Simulation summary

Compound & Symmetry & System & Method & Remark & Result & experiment \\
\hline
TaFeIrNi & Pmmm, orthorhombic & - & OFR2 & - & electronic DOS in a window of about ±0.2 eV centered on the Fermi energy 0.482 states/eV per atom; Fermi velocity averaged over the Fermi surface 3.878 10⁵ m/s; spin polarization near the Fermi level -54.93 %; maximum site-projected spin moment 1.852 Bohr magnetons & - \\
NiPd$_{4}$In & Cmmm, orthorhombic & P = 3 GPa & HISS & doubtful: it relaxed to a cell whose proportions differ from the given one's by over 8% & electronic DOS in a window of about ±0.2 eV centered on the Fermi energy 0.239 states/eV per atom; spin polarization near the Fermi level 0.51 %; maximum site-projected spin moment 0.982 Bohr magnetons & - \\
NiCr$_{2}$S$_{4}$ & C2/m, monoclinic & - & r2SCAN & - & electronic DOS in a window of about ±0.2 eV centered on the Fermi energy 0.544 states/eV per atom; spin polarization near the Fermi level -20.11 %; maximum site-projected spin moment 2.869 Bohr magnetons & ordered moment = 2 μB (monoclinic, for Cr, neutron diffraction) \\
Mn$_{2}$AlB$_{2}$ MAB phase & - & ε_[001] = +1%, uniaxial & PBEsol & - & electronic DOS in a window of about ±0.2 eV centered on the Fermi energy 0.547 states/eV per atom; spin polarization near the Fermi level 31.93 %; maximum site-projected spin moment 0.396 Bohr magnetons; strain energy per atom 1.171 meV atom⁻¹; uniaxial stress σ (positive in tension) 4.093 GPa & unstrained Mn2AlB2 (Cmmm): ordered moment = 0.71 μB (for Mn, at 1.6 K, by neutron diffraction) \\
CoNi5 & P4/mmm & +0.5% biaxial strain in the (001) plane & r²SCAN-L & - & electronic DOS in a window of about ±0.2 eV centered on the Fermi energy 1.232 states/eV per atom; spin polarization near the Fermi level -75.25 %; maximum site-projected spin moment 1.737 Bohr magnetons & - \\
Fe3Co4Ge2 & P-3m1 & - & PBEsol+SOC & - & electronic DOS in a window of about ±0.2 eV centered on the Fermi energy 0.676 states/eV per atom; maximum site-projected spin moment 2.740 Bohr magnetons; maximum absolute local orbital moment 0.053 Bohr magnetons & - \\
TiMoN & I4$_{1}$md, tetragonal & ε_[110] = -1%, uniaxial & PBEsol & - & electronic DOS in a window of about ±0.2 eV centered on the Fermi energy 0.847 states/eV per atom; strain energy per atom 1.041 meV atom⁻¹; uniaxial stress σ (positive in tension) -2.579 GPa & - \\
Sc$_{5}$SeP$_{4}$ & R$\bar{3}$m, rhombohedral & - & r²SCAN+rVV10 & - & electronic DOS in a window of about ±0.2 eV centered on the Fermi energy 0.213 states/eV per atom & - \\
V2PdCu & P4/mmm & - & PBEsol & - & electronic DOS in a window of about ±0.2 eV centered on the Fermi energy 0.979 states/eV per atom; Fermi velocity averaged over the Fermi surface 3.125 10⁵ m/s; Voigt–Reuss–Hill shear modulus 77.97 GPa; polycrystalline Young's modulus (Hill) 207.7 GPa; C11 247.9 GPa; C12 208.3 GPa & - \\
NiPtGe$_{2}$ & P2$_{1}$/m, monoclinic & in the CoNiGe$_{2}$ lattice & PBEsol & - & electronic DOS in a window of about ±0.2 eV centered on the Fermi energy 0.216 states/eV per atom & - \\
Co$_{4}$Pt$_{5}$Cu & P4/mmm, tetragonal & under biaxial strain of +3% in the (001) plane & HISS & - & electronic DOS in a window of about ±0.2 eV centered on the Fermi energy 0.310 states/eV per atom; spin polarization near the Fermi level -33.46 %; maximum site-projected spin moment 2.474 Bohr magnetons & - \\
D022 VPt$_{3}$ & - & - & LDA & - & electronic DOS in a window of about ±0.2 eV centered on the Fermi energy 1.004 states/eV per atom; Fermi velocity averaged over the Fermi surface 2.931 10⁵ m/s; maximum site-projected spin moment 0.000 Bohr magnetons & VPt3 (phase not stated): ordered moment = 1 μB (for V, 1.7 K, atomically ordered) \\
Ta$_{3}$TiC$_{2}$Pb$_{2}$ & P3m1, trigonal & - & r2SCAN & - & electronic DOS in a window of about ±0.2 eV centered on the Fermi energy 0.429 states/eV per atom; Voigt–Reuss–Hill shear modulus 73.28 GPa; polycrystalline Young's modulus (Hill) 189.1 GPa; C11 244.3 GPa; C12 86.24 GPa; C13 113.5 GPa & - \\
HfV$_{4}$C$_{4}$P & I4/mmm, tetragonal & - & r2SCAN & - & electronic DOS in a window of about ±0.2 eV centered on the Fermi energy 0.675 states/eV per atom & - \\
Ti$_{2}$Ni$_{7}$ & Fmmm, orthorhombic & - & PBEsol & - & electronic DOS in a window of about ±0.2 eV centered on the Fermi energy 1.026 states/eV per atom & - \\
Ti$_{4}$VC$_{2}$N$_{3}$ & R3m, rhombohedral & - & revTPSS & - & electronic DOS in a window of about ±0.2 eV centered on the Fermi energy 0.343 states/eV per atom & - \\
CaIrO3 & P6322 & +1.5% biaxial strain in the (0001) plane & PBEsol & - & electronic DOS in a window of about ±0.2 eV centered on the Fermi energy 0.550 states/eV per atom; mean in-plane stress σ$_{∥}$ (positive = tensile) 2.656 GPa & - \\
Co$_{2}$Al$_{3}$ & I4/mmm, tetragonal & - & PBEsol & - & electronic DOS in a window of about ±0.2 eV centered on the Fermi energy 0.450 states/eV per atom; spin polarization near the Fermi level 2.96 %; Voigt–Reuss–Hill shear modulus 87.69 GPa; polycrystalline Young's modulus (Hill) 222.5 GPa; C11 243.9 GPa; C12 130.5 GPa & - \\
Zr$_{3}$AlO & Cmcm, orthorhombic & under biaxial strain of +0.5% in the (001) plane & HSE06 & - & electronic DOS in a window of about ±0.2 eV centered on the Fermi energy 0.413 states/eV per atom; strain energy per atom 0.680 meV atom⁻¹; mean in-plane stress σ$_{∥}$ (positive = tensile) 1.299 GPa & - \\
ZrMnGe & I4/mmm, tetragonal & ε_[001] = +1.5%, uniaxial & BEEF-vdW & - & electronic DOS in a window of about ±0.2 eV centered on the Fermi energy 0.733 states/eV per atom; spin polarization near the Fermi level 1.77 %; maximum site-projected spin moment 2.254 Bohr magnetons; strain energy per atom 2.137 meV atom⁻¹; uniaxial stress σ (positive in tension) 2.714 GPa & - \\
Co$_{2}$Pt$_{2}$Cu$_{3}$ & C2/m, monoclinic & under biaxial strain of +1.5% in the (001) plane & HSE06 & - & electronic DOS in a window of about ±0.2 eV centered on the Fermi energy 0.296 states/eV per atom; spin polarization near the Fermi level -24.37 %; maximum site-projected spin moment 2.356 Bohr magnetons & - \\
LaPtPb2Si & I4mm & +2.4% uniaxial strain along [110] & optB88-vdW & - & electronic DOS in a window of about ±0.2 eV centered on the Fermi energy 0.380 states/eV per atom; strain energy per atom 2.192 meV atom⁻¹; uniaxial stress σ (positive in tension) 1.056 GPa & - \\
BaNbS3 & Pm-3m & +1.5% biaxial strain in the (001) plane & r2SCAN & - & electronic DOS in a window of about ±0.2 eV centered on the Fermi energy 0.288 states/eV per atom; strain energy per atom 5.103 meV atom⁻¹; mean in-plane stress σ$_{∥}$ (positive = tensile) 2.396 GPa & - \\
Mn$_{5}$Pd & Amm2, orthorhombic & in the Mn$_{5}$Co lattice & WC & - & electronic DOS in a window of about ±0.2 eV centered on the Fermi energy 1.133 states/eV per atom & - \\
HfN & P6$_{3}$/mmc, hexagonal & ε_[0001] = -2.25%, uniaxial & PBEsol & - & electronic DOS in a window of about ±0.2 eV centered on the Fermi energy 0.234 states/eV per atom; strain energy per atom 10.34 meV atom⁻¹; uniaxial stress σ (positive in tension) -12.64 GPa & - \\
TaNb$_{3}$Ni$_{2}$Si$_{4}$ & Cm, monoclinic & - & r2SCAN & - & electronic DOS in a window of about ±0.2 eV centered on the Fermi energy 0.240 states/eV per atom & - \\
Na$_{2}$TiN$_{2}$ & P$\bar{3}$m1, trigonal & - & r2SCAN & - & electronic DOS in a window of about ±0.2 eV centered on the Fermi energy 0.245 states/eV per atom & - \\
Ag$_{4}$AuSnSb$_{2}$ & P$\bar{4}$m2, tetragonal & - & rMS-RPBEl & - & electronic DOS in a window of about ±0.2 eV centered on the Fermi energy 0.319 states/eV per atom & - \\
Ta2AgCo3Ni2 & Cmmm & - & AM05 & - & electronic DOS in a window of about ±0.2 eV centered on the Fermi energy 0.366 states/eV per atom & - \\
WTiSi$_{2}$ & Pmn2$_{1}$, orthorhombic & under biaxial strain of -2.4% in the (010) plane & LDA & - & electronic DOS in a window of about ±0.2 eV centered on the Fermi energy 0.601 states/eV per atom; strain energy per atom 17.79 meV atom⁻¹; mean in-plane stress σ$_{∥}$ (positive = tensile) -8.499 GPa & - \\
RuNi$_{3}$Ge$_{2}$Si$_{2}$ & Amm2, orthorhombic & - & rMS-RPBEl & - & electronic DOS in a window of about ±0.2 eV centered on the Fermi energy 0.192 states/eV per atom & - \\
ScTi$_{4}$Tl$_{5}$ & P4/mmm, tetragonal & - & r2SCAN & doubtful: the cells may be in different spin or electronic states, so their differences needn't come from the stated change & electronic DOS in a window of about ±0.2 eV centered on the Fermi energy 0.788 states/eV per atom & - \\